Task: estimate the r²SCAN+rVV10 result for LiMgInF6 (space group P321).
Answer: V/N 11.4 A^3/atom

Task: estimate the DFT-r2SCAN result for SmRh2B2C (space group P4/mmm).
Answer: V/N 12.6 A^3/atom

Task: estimate the DFT-r2SCAN result for Na2BeF4 (space group Fd-3m).
Answer: V/N 10.8 A^3/atom
Measurements on Na2BeF4 (P21/c) find a volume of 12.51 Å³/atom (diffraction).

Q: What does DFT-r2SCAN give for Cs2InAlO4 (space group I-4)?
A: The V/N is 18.9 A^3/atom.